Calculations on RuNiGe2 (P21) with DFT-PBEsol yield a volume of 13 Å³ per atom.
With DFT-r2SCAN, we obtain for Cu6Sn5 (C2/c) a volume of 18 Å³ per atom. In the lab, Cu6Sn5 (C2/c) shows a volume of 17.78 Å³/atom (diffraction).
With DFT-PBE, we obtain for a two-dimensional structure of GeBiSbTe4 (remark: doubtful) an ionization potential of 5.2 eV.
With DFT-PBE, we obtain for Sc5In2N7 (I4/mmm) (+2% biaxial (110) strain at constant perpendicular cell length) (remark: doubtful: the gap is so narrow that the bands may be inverted) a mean electron mass of 0.26 electron masses.
With GW (G0W0@PBE), we obtain for SiGe3C4 (P-43m) (+2% uniaxial strain along [001]) a computed band gap of 2.3 eV.
Calculations on fluorite-type Al2Cu with r2SCAN+rVV10 yield a bulk modulus of 108 GPa. In experiments on Al2Cu (I4/mcm), the bulk modulus is 113.4 GPa (4.2 K, ultrasonic pulse-echo).
Calculations on VHf3N4 (R-3m) (at 1.5 GPa) with vdW-DF-cx yield a density of states within about 0.2 eV of the Fermi level of 0.446 states/eV per atom.
With DFT (LDA), we obtain for ordered Si0.5Ge0.25Sn0.25 (P-4m2) ((001)-plane biaxial strain: +1.2%) (remark: without LO-TO splitting) a top optical phonon of 372 cm⁻¹.
With DFT-PBEsol, we obtain for InGaO3 (R3c) (+1.6% biaxial (0001) strain at constant perpendicular cell length) (remark: without LO-TO splitting) a top optical phonon of 599 cm⁻¹.
With PBE+U, we obtain for RbBaFeO3 (Cmce) an energy of formation of -2.2 eV per atom.
Calculations on Ba3CrF10 (Cmcm) with PBE+U yield a net moment of 0.1 μB per atom.
Calculations on CoNi3GeSi3 (Pm) with MACE-MPA-0 (machine-learned potential) yield a lowest optical phonon at the zone centre (negative if imaginary) of 133.4 cm⁻¹.